Task: estimate the DFT-PBE result for the scandium indium oxide ScIn3O6 [R3, #146].
Answer: volume 13 Å³/atom

Q: What does r2SCAN+D3(BJ)-ATM give for substitutional Zn on the Al site (site 4 of 4) in ordered AlSe0.75S0.25 [P3m1, #156] (1 in every 16 substituted) (remark: doubtful: it includes the strain energy of another functional's geometry)?
A: The substitution energy is 1.2 eV.

Q: What does PBE+D3(BJ) give for the tungsten titanium molybdenum telluride WTiMo2Te8 [Pm, #6]?
A: The density of states within about 0.4 eV of the Fermi level is 0.432 states/eV per atom.

Task: estimate the DFT-PBEsol result for PbGeO3 [C2/m, #12].
Answer: computed widest gap near the Fermi level 1.159 eV and computed gap between filled and empty levels 1.159 eV
In the lab, PbGeO3 (phase not stated) shows an optical gap of 3.94 eV (powder, nanostructure, flower-like microstructures of nanorods 100-300 nm wide, optical absorption edge).

Task: estimate the DFT-r2SCAN result for the (11-20) theta-TaN surface (13.2 Å slab).
Answer: mean distance to the nearest neighbour 2.179 Å, distance between the film's outermost nuclei 11.60 Å and shortest distance between two atoms 2.056 Å

Q: What does DFT-PBEsol give for a neutral Ge antisite on the Si site in Ge5Si [P3m1, #156] (supercell of 24 atoms, under silicon-rich conditions) (remark: doubtful)?
A: The formation energy is -0.1 eV.

Q: What does DFT (LDA) give for As substituting for Te (site 2 of 3) in W4Se5Te3 [P3m1] (1 in 9) (remark: doubtful)?
A: The net spin moment of the cell is 0.182 μB and the largest spin moment on one atom is 0.031 μB.

Task: estimate the DFT-PBEsol result for HfSn3Ge2Si2O16 [C2, #5].
Answer: formation energy -2.2 eV/atom

Task: estimate the optB88-vdW result for substitutional Sb on the Se site (site 3 of 3) in NbWSe3Te [P3m1, #156] (1 in every 12 substituted) (remark: doubtful: the average over energy may be far from the value at the Fermi level itself, and can even change the other way).
Answer: density of states within about 0.4 eV of the Fermi level 0.580 states/eV per atom

Q: What does DFT-r2SCAN give for the (100) tetragonal ZrO2 surface (3.6 Å slab)?
A: The electron affinity is 2.4 eV.
As measured, ZrO2 (phase not stated) has an electron affinity of 2.5 eV.

Task: estimate the DFT-PBEsol result for the (010) α-HGaO2 surface (6.0 Å slab).
Answer: computed smallest direct gap 2.976 eV
As measured, HGaO2 (Pnma) has a band gap of 4.9 eV (nanostructure, UV-vis absorption).

Task: estimate the DFT-PBE result for the (110) intermetallic TiCoNiAl surface [P4mm, #99] (8.4 Å slab).
Answer: mean distance to the nearest neighbour 2.450 Å, distance between the film's outermost nuclei 6.484 Å and shortest distance between two atoms 2.328 Å

Q: What does SevenNet-l3i5 (machine-learned potential) give for the (10-11) surface of CaZn2Sb2 [P-3m1] (6.9 Å film)?
A: The surface energy is 0.3 J/m2.

Task: estimate the r2SCAN+D3(BJ) result for Na3LiC2O6 [Cm] (remark: doubtful: it includes the strain energy of another functional's geometry).
Answer: energy of mixing from Na2CO3 and Li2CO3 in the C2/m structure 31.43 meV/atom

Q: What does DFT (LDA) give for a (10-10) thin film of Pd (ca. 9 Å thick)?
A: The density of states within about 0.2 eV of the Fermi level is 1.657 states/eV per atom.

Q: What does PBE+D3(BJ) give for HfZrSe4 [P21/m]?
A: The lattice constant a is 8.840 Å, the lattice constant b is 3.734 Å, the lattice constant c is 8.851 Å, the density is 6.669 g/cm³, the mean distance to the nearest neighbour is 2.670 Å and the β of the conventional cell is 93.58 °.